Calculated properties

According to r2SCAN, Tl2PdCl3Br (#38) (uniaxial [001] strain of -0.8%) has a lattice parameter a of 4.245 Å, a cell length b of 10.48 Å, a c-axis length of 9.979 Å, a density ρ of 5.248 g/cc, a mean nearest-neighbor separation of 2.614 Å and a minimum first-shell distance around Cl of 2.317 Å.
At the r2SCAN level, AgAlSiS4 (I-4) (+1% biaxial strain in the (001) plane) shows a lattice parameter a of 5.789 Å, a c-axis length of 9.305 Å, a density ρ of 3.101 g/cc, a mean nearest-neighbor separation of 2.214 Å, a minimum first-shell distance around Si of 2.134 Å and a maximum distance from Si to its first-shell neighbors of 2.134 Å.
At the r2SCAN level, In4P2AsSb (#121) shows a lattice parameter a of 6.116 Å, a c-axis length of 12.24 Å, a density ρ of 5.208 g/cc and a mean nearest-neighbor separation of 2.623 Å.
According to r2SCAN, Zr4CdGa (I422) (-2% uniaxial strain along [110]) has a lattice parameter a of 6.861 Å, a c-axis length of 5.436 Å, a density ρ of 7.100 g/cc, a mean nearest-neighbor separation of 2.846 Å, a minimum first-shell distance around Ga of 2.718 Å and a maximum distance from Ga to its first-shell neighbors of 2.957 Å.
At the r2SCAN level, PdAlTe4 (#12) shows a lattice parameter a of 12.90 Å, a cell length b of 4.076 Å, a c-axis length of 6.955 Å, a density ρ of 6.730 g/cc, a mean nearest-neighbor separation of 2.722 Å and a β angle of the conventional unit cell of 119.7 degrees.
At the HSE06 level, MgHg2Te3 (#44) shows a lattice parameter a of 4.635 Å, a cell length b of 13.85 Å, a c-axis length of 6.506 Å, a density ρ of 6.429 g/cc, a mean nearest-neighbor separation of 2.812 Å and a minimum first-shell distance around Hg of 2.836 Å.
According to PBEsol, Sc2HfSe4 (#65) has a lattice parameter a of 7.660 Å, a cell length b of 10.56 Å, a c-axis length of 3.728 Å, a density ρ of 6.432 g/cc and a mean nearest-neighbor separation of 2.657 Å.
According to r2SCAN, Ca5B3O9F (Cm) (-1.5% uniaxial strain along [010]) has a lattice parameter a of 8.159 Å, a cell length b of 15.80 Å, a c-axis length of 3.548 Å, a density ρ of 2.927 g/cc, a mean nearest-neighbor separation of 1.686 Å and a minimum first-shell distance around F of 2.357 Å. Measurements on Ca5B3O9F (Cm) find a = 8.129, b = 16.051, c = 3.539 Å (diffraction structure determination, on the paper's own axes).
According to r2SCAN, Al4AsS3 (#139) (uniaxial [001] strain of +1.2%) has a lattice parameter a of 5.161 Å, a c-axis length of 10.46 Å, a density ρ of 3.326 g/cc, a mean nearest-neighbor separation of 2.580 Å, a minimum first-shell distance around S of 2.580 Å and a maximum distance from S to its first-shell neighbors of 2.625 Å.
At the r2SCAN level, MgAg2SiS4 (#121) shows a lattice parameter a of 5.468 Å, a c-axis length of 11.61 Å, a density ρ of 3.793 g/cc, a mean nearest-neighbor separation of 2.283 Å, a minimum first-shell distance around S of 2.139 Å and a maximum distance from S to its first-shell neighbors of 2.139 Å.
At the r2SCAN level, KNaMg2As2 (#99) shows a lattice parameter a of 4.478 Å, a c-axis length of 7.489 Å, a density ρ of 2.880 g/cc and a mean nearest-neighbor separation of 2.897 Å.
According to HSE06, Ga3AlN4 (#160) (uniaxial [11-20] strain of +0.8%) has a lattice parameter a of 3.157 Å, a c-axis length of 30.91 Å, a density ρ of 5.428 g/cc, a mean nearest-neighbor separation of 1.923 Å, a minimum first-shell distance around Ga of 1.938 Å and a maximum distance from Ga to its first-shell neighbors of 1.959 Å.
At the r2SCAN level, Nb2W3Mo4 (#164) shows a lattice parameter a of 4.492 Å, a c-axis length of 8.329 Å, a density ρ of 12.79 g/cc and a mean nearest-neighbor separation of 2.735 Å.
According to r2SCAN, Ba3Sc2ZrO9 (#164) has a lattice parameter a of 5.922 Å, a c-axis length of 7.265 Å, a density ρ of 5.548 g/cc, a mean nearest-neighbor separation of 2.261 Å and an average nearest-neighbor distance around O (CN = 2) of 2.095 Å.
At the r2SCAN level, HfTi2V6Mn3 (Immm) shows a lattice parameter a of 4.207 Å, a cell length b of 8.710 Å, a c-axis length of 8.912 Å, a density ρ of 7.574 g/cc, a mean nearest-neighbor separation of 2.501 Å and a minimum first-shell distance around Ti of 2.559 Å.
According to r2SCAN, Ge5Si3 (#6) (+1.2% isotropic strain within the (001) plane) has a lattice parameter a of 6.565 Å, a cell length b of 3.977 Å, a c-axis length of 6.764 Å, a density ρ of 4.207 g/cc, a mean nearest-neighbor separation of 2.410 Å and a minimum first-shell distance around Si of 2.391 Å.